Within r²SCAN, NaO<sub>3</sub>Ru (Pn-3) is found to have a V/N of 12.8 Å^3/atom.
Within r²SCAN, Bi<sub>7</sub>ILa<sub>7</sub>O<sub>32</sub>Y (P1) is found to have a V/N of 14.7 Å^3/atom.
Within r²SCAN, NiSb<sub>4</sub>Sc<sub>4</sub> (P-43m) is found to have a V/N of 23.5 Å^3/atom.
Within r²SCAN+rVV10, BaCuGeO (I4/mmm) is found to have a V/N of 18.5 Å^3/atom.
Within r²SCAN+rVV10, Na6HgTe3 (I4/mmm) is found to have a V/N of 29.8 Å^3/atom.
In the lab, LiGaS2 (Pna21) shows a volume of 19.90 Å³/atom (diffraction). beta-NaFeO2-type lithium gallium sulfide was studied in r²SCAN, where its V/N equals 20.1 Å^3/atom.
Within r²SCAN, N<sub>6</sub>TiW<sub>3</sub> (P6<sub>3</sub>/mcm) is found to have a V/N of 11.1 Å^3/atom.
LaNO<sub>5</sub>Ta<sub>2</sub> (Pnma) was studied in r²SCAN, where its V/N equals 13.1 Å^3/atom.
Cd2InO2(BO3) (Pbam) was studied in r²SCAN, where its V/N equals 12.3 Å^3/atom.
Within r²SCAN, Hf<sub>2</sub>IrRe (Fm-3m) is found to have a V/N of 17.3 Å^3/atom.
Ga<sub>8</sub>HgIr<sub>9</sub> (P4/nmm) was studied in r²SCAN, where its V/N equals 14.3 Å^3/atom.
V5N6 (P63/mcm) was studied in r²SCAN, where its V/N equals 8.9 Å^3/atom.
Ca3Al2Ti3O12 (Ia-3d) was studied in GGA-PBEsol, where its V/N equals 11.6 Å^3/atom.
Within r²SCAN, Ni8In3GaN2 (P21/m) is found to have a V/N of 12.1 Å^3/atom.
LaN<sub>3</sub>PtTh (P-1) was studied in r²SCAN, where its V/N equals 15.5 Å^3/atom.
BeSi<sub>3</sub>Ta<sub>3</sub>V<sub>2</sub> (Pnma) was studied in r²SCAN, where its V/N equals 13.9 Å^3/atom.